{"formula": "Hf4AsPTe4", "sg": "C2/m", "xc": "r²SCAN+D3(BJ)", "volume [Å³ per atom]": 25}
{"formula": "Cd5SSe3Te", "sg": "Imm2, #44", "xc": "PET-OMat-S (machine-learned potential)", "volume [Å³ per atom]": 30}
{"formula": "AlO3Y", "sg": "Pnma, #62", "xc": "HISS", "volume [Å³ per atom]": 10, "experimental value": "AlO3Y (P63/mmc): volume = 12.34 Å³/atom (diffraction)"}
{"formula": "Br6Cu2Te", "sg": "R-3, #148", "case": "-1.2% strain applied along the [1-100] axis", "xc": "rVV10", "volume [Å³ per atom]": 28}
{"formula": "OSc6", "sg": "P-31m, #162", "xc": "r²SCAN", "volume [Å³ per atom]": 21}
{"formula": "PtGe", "sg": "C2/m", "case": "at 2 GPa", "xc": "HSE", "volume [Å³ per atom]": 18, "experimental value": "PtGe (Pnma) at ambient pressure: volume = 16.14 Å³/atom (diffraction)"}
{"formula": "coloradoite (HgTe)", "case": "ε_biax = -4.5% in the (001) plane", "xc": "Stillinger-Weber (force field)", "volume [Å³ per atom]": 32, "experimental value": "unstrained HgTe (F-43m): volume = 33.70 Å³/atom (diffraction)"}
{"formula": "BrI2", "sg": "P1, #1", "xc": "r²SCAN+D3(BJ)", "volume [Å³ per atom]": 42}
{"formula": "wurtzite InN", "case": "+3% strain applied along the [1-100] axis", "xc": "PET-OMat-S (machine-learned potential)", "volume [Å³ per atom]": 16, "experimental value": "unstrained InN (P63mc): volume = 15.39 Å³/atom (diffraction)"}
{"formula": "Ag2CuAl6", "sg": "P-3m1", "xc": "PET-OMAD-S (machine-learned potential)", "volume [Å³ per atom]": 17}
{"formula": "AlSiTe3", "sg": "P-31m, #162", "xc": "rVV10", "volume [Å³ per atom]": 30}
{"formula": "AuF6PdRb2", "sg": "Fm-3m, #225", "xc": "GGA-PBEsol", "volume [Å³ per atom]": 16}
{"formula": "CuMoTi2", "sg": "P4/mmm, #123", "xc": "SCAN", "volume [Å³ per atom]": 15}
{"formula": "Al4As7In4Sb", "sg": "R3m, #160", "xc": "HISS+SOC", "volume [Å³ per atom]": 26}
{"formula": "CuLuO2", "sg": "P63/mmc, #194", "case": "ε_biax = -0.5% in the (10-10) plane", "xc": "optB88-vdW", "volume [Å³ per atom]": 15}
{"formula": "RhTi4Zr", "sg": "P4/mmm, #123", "xc": "GGA-PBEsol", "volume [Å³ per atom]": 17}
{"formula": "HgMg4Se4Te", "sg": "Imm2, #44", "xc": "HSE", "volume [Å³ per atom]": 28}
{"formula": "AuGaHf4N2", "sg": "P-6m2, #187", "xc": "r²SCAN", "volume [Å³ per atom]": 16}
{"formula": "weberite-type La3O7Ta", "xc": "r²SCAN", "volume [Å³ per atom]": 15}
{"formula": "gamma-CMo", "sg": "P-6m2, #187", "xc": "GGA-PBEsol", "volume [Å³ per atom]": 10}
{"formula": "S2Te", "sg": "R-3m, #166", "case": "ε_biax = -1% in the (0001) plane", "xc": "r²SCAN+D3(BJ)", "volume [Å³ per atom]": 25}
{"formula": "GaMgRu", "sg": "Pmmm, #47", "case": "ε_biax = +0.8% in the (100) plane", "xc": "HSE", "volume [Å³ per atom]": 18}
{"formula": "Zn3ScS4", "sg": "Cmmm", "xc": "HSE", "volume [Å³ per atom]": 17}
{"formula": "RbCuCl2", "sg": "P4/nmm", "xc": "HSE", "volume [Å³ per atom]": 26}